First-principles data

[PBE] cubic germanium telluride: bulk modulus B = 48 GPa; vs expt.: GeTe (R3m): bulk modulus = 35 GPa (synchrotron powder XRD in a diamond anvil cell)
[PET-OMat-S (machine-learned potential)] marcasite-type copper diselenide: average volume per atom = 19.9 Å3/atom; vs expt.: volume = 19.43 Å³/atom (diffraction)
[HSEsol] carbon dioxide (CO2) (P6222, No. 180): calculated band-gap energy = 8.42 eV
[SevenNet-0 (machine-learned potential)] Cu2FeSiTe4 (Fmm2): E_form = -0.06 eV/atom
[AM05] high tridymite (silica) (remark: doubtful): hole effective mass m_h* harmonically averaged over directions = 1.416 m_e
[LDA] 2H-molybdenum ditelluride, +0.75% isotropic strain within the (0001) plane: hole effective mass m_h* harmonically averaged over directions = 1.391 m_e
[MACE-MPA-0 (machine-learned potential)] HgTe (P3221), at 0.5 GPa: lowest Γ-point phonon frequency excluding acoustic modes (imaginary reported as negative) = 24.55 1/cm
[AM05] SnGe (F-43m) (remark: doubtful): D(E) averaged from about 0.2 eV below to about 0.2 eV above E_F = 0.043 states/eV per atom
[rev-vdW-DF2] Ge4SSe2Te (Pm), -0.75% uniaxial strain along [010]: a = 4.500 angstrom, b = 3.890 angstrom, lattice constant c = 11.01 angstrom, mass density = 5.242 g/cm^3, mean nearest-neighbour (NN) spacing = 2.562 angstrom, shortest S nearest-neighbour distance = 2.438 angstrom
[LDA] InGa4P3As2 (R3m, No. 160): hole effective mass m_h* harmonically averaged over directions = 0.133 m_e
[PBEsol] MgZnO2 (P3m1, No. 156): calculated minimum direct band gap = 1.801 eV; vs expt.: MgZnO2 (alloy, P63mc): band gap = 4.5 eV (film)
[PBE] Ba2HfTaO6 (P4/mmm, No. 123): a = 4.155 angstrom, lattice constant c = 8.320 angstrom, mass density = 8.442 g/cm^3, mean nearest-neighbour (NN) spacing = 2.239 angstrom
[SevenNet-0 (machine-learned potential)] Ti4WC5 (R-3m, No. 166), +1% [0001] uniaxial strain: E_strained − E_unstrained = 0.839 meV/atom, uniaxial stress (tension positive) = 2.614 GPa
[LDA] Si2C (P3m1), at 4 GPa: D(E) averaged from about 0.4 eV below to about 0.4 eV above E_F = 0.149 states/eV per atom
[SCAN] ZrWO5 (I4mm, No. 107): average volume per atom = 19.4 Å3/atom
[PBE] Hf3Ta2NbC6 (C2/m): average volume per atom = 11.8 Å3/atom
[r2SCAN] LiInO2 (P63/mmc): average volume per atom = 13.5 Å3/atom
[PBEsol] GaAl2As3 (P3m1), +0.5% biaxial strain in the (0001) plane: calculated minimum direct band gap = 0.981 eV
[r2SCAN] TaNbP2 (P3m1, No. 156): average volume per atom = 19.7 Å3/atom
[PBEsol] La3Pb (Pm-3m, No. 221): lowest Γ-point phonon frequency excluding acoustic modes (imaginary reported as negative) = 79.42 1/cm
[PBEsol] Sc2AlN3 (P-3m1, No. 164): mass density = 3.620 g/cm^3, mean nearest-neighbour (NN) spacing = 2.031 angstrom, a = 3.614 angstrom, lattice constant c = 12.89 angstrom, mean distance between the scandium site and the 4 closest atoms = 2.111 angstrom
[PBEsol] fluorite-type PtGa2 (Fm-3m): bulk modulus B = 133 GPa
[PET-OMAD-S (machine-learned potential)] Pb2SnS3 (P-3m1, No. 164), P = 2 GPa: lowest Γ-point phonon frequency excluding acoustic modes (imaginary reported as negative) = 49.73 1/cm
[SCAN] sinoite (disilicon dinitride oxide), [100] axis strained by +2%, remaining dimensions unchanged: calculated band-gap energy = 5.14 eV